Calculated properties

Formula  Space group  Case  Theory  Remark  net spin moment [μB per atom]  measured
Zn₂CrSe₄  #111  -  M06-SX  -  0.29  -
Co7Sn  Fm-3m  -  optB88-vdW+SOC  -  1.23  -
CoCrS₂Br₂  -  two-dimensional (2D) nanosheet, uniaxial strain ε_xx = +2%, x ∥ shortest lattice vector  r2SCAN  -  0.50  -
LaCo₂  #227  (001)-layered antiferromagnetic order  PBEsol  doubtful  0.00  -
Co₃NiAl₂  #8  -  r2SCAN  -  0.82  -
Re₂Pt₂Se₅Te₃  #156  -  rVV10  -  0.20  -
CoNi  #51  P = 5 GPa  LDA  -  1.13  CoNi (alloy, Fm-3m) at ambient pressure: saturation moment per atom = 1.235 μB (magnetic induction)
TbRu2CP  Cmcm  -  PBEsol  -  1.19  -
VO₂  #205  -  PBEsol  -  0.33  -
Cr₂BiTe₆  #162  (0001)-layered antiferromagnetic order  HLE17  -  0.00  -
UIr₂Si₂  #139  -  AM05+SOC  -  0.00  -
C₁₄H₁₆Cu₂N₈S₄  #2  P = 0.5 GPa  MN15  -  0.05  -
ZrTiMn₂Co₂  #20  -  r2SCAN  doubtful  0.93  -
Ta2RuCo  P4/mmm  at 4 GPa  SCAN  -  0.00  -
RuGe  #191  at the lattice parameters of FeGe  HSEsol  -  0.51  -
PuSi2  I41/amd  -  PBEsol  not the ground state  1.79  -
cubic Laves phase TaCo₂  -  -  TASK  -  1.28  -
La₂TbAg  #44  -  HSE06  not the ground state  1.62  -
CrFe₂Ni₅  #139  -3% (001) biaxial strain, out-of-plane dimension fixed  PBEsol  doubtful  0.63  -
Ba₂SrRuO₆  #148  -  sX-LDA  -  0.20  -
Fe2NiPdTe8  C2/m  on the lattice of Fe2PdPtTe8  r2SCAN  -  0.19  -
Nb7Co  Im-3m  -  r2SCAN  -  0.07  -
Cr4Zn2CP  P-3m1  -  LDA  doubtful  0.00  -
SrIr2O6  P-31m  +2.25% uniaxial strain along [0001]  LDA  -  0.19  -